Benchmark for K2HgCl4·H2O (Pbam)

Volume: calculated: r²SCAN 21.38 Å³/atom | experiment: 21.38 Å³/atom (diffraction)